DFT results

lead hafnate [I4/m], at a pressure of 5 GPa | DFT (PBEsol) | cell volume per atom 15.0 Å³ per atom; vs experiment: PbHfO3 (Pbam) at ambient pressure: volume = 13.97 Å³/atom (diffraction)
titanium ruthenium molybdenum nitride (TiRu2MoN4) [P-3m1], at a pressure of 6 GPa | DFT (PBEsol) | cell volume per atom 9.5 Å³ per atom
Hf3SSe3Te2 [Cm], uniaxial strain ε = -0.75% along [010] | rev-vdW-DF2 | cell volume per atom 26.2 Å³ per atom
barium aluminum oxide (BaAl4O7) [C2/c], uniaxial strain ε = +2.4% along [001] | rigid-ion Morse (force field) | cell volume per atom 13.3 Å³ per atom
tin titanium oxide (Sn2TiO4) [P4_2/mbc], uniaxial strain ε = -3% along [110] | DFT (PBEsol) | cell volume per atom 14.9 Å³ per atom
tantalum niobium molybdenum phosphide (Ta2Nb2MoP5) [P-6m2], ordered, space group P-6m2, 0% unlike pairs | PET-OMAD-S (machine-learned potential) | cell volume per atom 15.2 Å³ per atom
C6H18BGaO [P2_1/c], at a pressure of 0.5 GPa | PET-OMAD-S+D3(BJ) (machine-learned potential) | cell volume per atom 7.7 Å³ per atom; vs experiment: C6H18BGaO (P21/c) at ambient pressure: volume = 9.26 Å³/atom (190 K, diffraction)
Pt4S7Se3Sn [P3m1], at a pressure of 3 GPa | rev-vdW-DF2 | cell volume per atom 18.6 Å³ per atom